Simulation summary

compound & symmetry & system & theory & remark & result & experimental value \\
\hline
In2GaAlSb4 & I-42m & - & PET-MAD-S 1.6 (machine-learned potential) & - & atomic volume 32 Å^3/atom & - \\
PtPdSi & I-4m2, no. 119 & Cu$_{Pd}$ defect, 1/8 substitution & DFT-PBEsol & - & unit-cell edge length a 4.004 Å; lattice constant c 5.646 Å; mean distance between the dopant and its 4 nearest neighbours 2.438 Å; atomic volume change ΔΩ/Ω$_0$ -0.478 % & - \\
TaNbS$_4$ & - & atomically thin sheet & DFT-PBE & - & density of states N(E) averaged over approximately E$_F$ ± 0.4 eV 0.489 states/eV per atom & - \\
Mo$_2$STe$_3$ & P3m1, no. 156 & P$_{S}$ defect, 1/4 substitution & rev-vdW-DF2 & - & unit-cell edge length a 3.452 Å; lattice constant c 13.44 Å; mean distance between the dopant and its 3 nearest neighbours 2.443 Å; atomic volume change ΔΩ/Ω$_0$ -0.494 % & - \\
zinc-blende titanium(IV) carbide & F-43m, no. 216 & N$_{C}$ defect, with 25% nitrogen & DFT-PBEsol & - & unit-cell edge length a 4.644 Å; mean distance between the dopant and its 4 nearest neighbours 1.986 Å; atomic volume change ΔΩ/Ω$_0$ -2.564 % & - \\
PtNiSi2 & Pmc21 & (010) surface, 5.9 Å film & r2SCAN+rVV10+SOC & - & calculated E$_g$ 0.0 eV & - \\
Cd$_2$TeSe & P-4m2, no. 115 & - & revPBE+D3(BJ) & - & atomic volume 31 Å^3/atom & - \\
InAl$_5$Sb$_6$ & P2, no. 3 & Zn$_{Al}$ defect (site 3 of 3), 1/10 substitution & DFT-PBEsol & - & energy of substitution 0.5 eV & - \\
MnFeNi & P3m1, no. 156 & Co$_{Ni}$ defect, with 11.1% cobalt & DFT-r2SCAN & doubtful: the cells may be in different spin or electronic states, so their differences needn't come from the stated change & mean distance between the dopant and its 12 nearest neighbours 2.572 Å & - \\
aluminium arsenide & Cmc2$_1$, no. 36 & - & GFN1-xTB (tight binding) & - & atomic volume 22 Å^3/atom & AlAs (F-43m): volume = 22.67 Å³/atom (diffraction) \\
HfTiSi$_4$ & Amm2, no. 38 & - & DFT-PBE & - & unit-cell edge length a 3.617 Å; lattice parameter b 3.612 Å; lattice constant c 14.13 Å & - \\
NaBiZrTiO6 & Cm & - & MACE-MPA-0 (machine-learned potential) & - & atomic volume 17 Å^3/atom & - \\